| Crystal | Symmetry | Case | Theory | V/N [Å^3/atom] | experiment |
|---|---|---|---|---|---|
| ordered Ge1.5Si1.5N4 | No. 5 | - | DFT (PBEsol) | 10.4 | - |
| KUCuS3 | No. 63 | under uniaxial strain of +1.5% in the [001] direction | DFT (PBEsol) | 22.9 | unstrained KUCuS3 (Cmcm): volume 23.66 Å³/atom (293 K, diffraction) |
| HgPb4Se5 | No. 166 | - | DFT (r2SCAN) | 28.2 | - |
| In7P2As3Sb2 | No. 160 | under uniaxial strain of +0.5% in the [0001] direction | DFT (PBEsol) | 29.2 | - |